DFT results

DFT (PBEsol) predicts that NiAg3 in #139 has a cell volume per atom of 15.0 Å³/atom. When unstrained Sn (I41/amd) is measured, the volume is 27.05 Å³/atom (diffraction). TM gives white tin (Sn) (-3.6% [100] uniaxial strain) a cell volume per atom of 26.1 Å³/atom. DFT (PBEsol) gives AcSeCl in #216 a cell volume per atom of 30.2 Å³/atom. In experiments on unstrained AgAlO2 (Pna21), the volume is 12.73 Å³/atom (diffraction). PET-OMat-S (machine-learned potential) predicts that AgAlO2 in #33 (ε_biax = -1.2% in the (001) plane) has a cell volume per atom of 13.0 Å³/atom. r2SCAN+rVV10 predicts that Ag2Al2SSe3 in #5 (+2.4% [100] uniaxial strain) has a cell volume per atom of 23.4 Å³/atom. SevenNet-l3i5 (machine-learned potential) gives FeNbVO6 in P1 (remark: doubtful: it relaxed to a cell whose proportions differ from the given one's by over 8%) a cell volume per atom of 12.4 Å³/atom. DFT (PBEsol) predicts that vacancy-ordered double perovskite Rb2SnBr6 has a cell volume per atom of 33.3 Å³/atom. hybrid DFT (HSE06) gives L12 Ni3Ge (+1.6% [111] uniaxial strain) a cell volume per atom of 11.1 Å³/atom. DFT (PBEsol) gives NbTiC2 in #123 a cell volume per atom of 10.5 Å³/atom. HISS predicts that Zr3Co6Al2In in Immm (remark: doubtful) has a cell volume per atom of 15.7 Å³/atom. WC gives HfRh2Pd in #123 a cell volume per atom of 15.1 Å³/atom. BLYP+U predicts that BeZn2Se3 in #44 has a cell volume per atom of 22.5 Å³/atom. DFT (PBEsol) predicts that Ni2SnPb7 in #5 has a cell volume per atom of 26.4 Å³/atom. hybrid DFT (HSE06) predicts that Sn5GeC4 in #44 has a cell volume per atom of 17.9 Å³/atom. rMS-RPBEl predicts that Si4GeC3 in #215 has a cell volume per atom of 12.8 Å³/atom. DFT (PBEsol) predicts that Y2InN in #12 has a cell volume per atom of 20.5 Å³/atom. PET-OMat-S (machine-learned potential) predicts that YRuPdSi2 in #119 has a cell volume per atom of 16.8 Å³/atom. optB88-vdW gives InGaSSe2 in #9 a cell volume per atom of 26.5 Å³/atom. HISS predicts that Ba2CuAgCd2S5 in #8 has a cell volume per atom of 23.9 Å³/atom. PET-MAD-S 1.6 (machine-learned potential) gives MoSiGe in #153 (ε_biax = +0.75% in the (0001) plane) a cell volume per atom of 14.3 Å³/atom. r2SCAN+D3(BJ) predicts that KNaLi2Se2 in P4mm has a cell volume per atom of 21.7 Å³/atom. DFT (PBEsol) gives KMoCl6 in #148 a cell volume per atom of 28.0 Å³/atom. BEEF-vdW predicts that Cu2GeSTe2 in Imm2 has a cell volume per atom of 25.2 Å³/atom. WC predicts that KGeO6I in P312 has a cell volume per atom of 15.3 Å³/atom. DFT (r2SCAN) gives Si3Ge2Sn in #156 a cell volume per atom of 23.2 Å³/atom. HISS+SOC gives Hg2Be4S3Se3 in #156 a cell volume per atom of 19.0 Å³/atom. DFT (PBEsol) predicts that CaPbF4 in #123 has a cell volume per atom of 15.2 Å³/atom. vdW-DF-C09 predicts that half-Heusler ScPdSb in #216 has a cell volume per atom of 21.0 Å³/atom. BLYP predicts that Mg6AuAg in I4/mmm has a cell volume per atom of 21.2 Å³/atom. DFT (r2SCAN) predicts that Ca2PdIn in #123 has a cell volume per atom of 24.8 Å³/atom. r2SCAN-L predicts that ZrRhAl5 in #123 has a cell volume per atom of 16.8 Å³/atom. DFT (PBEsol) gives InAl3As2Sb2 in #160 (ε_biax = +1.5% in the (0001) plane) a cell volume per atom of 27.9 Å³/atom.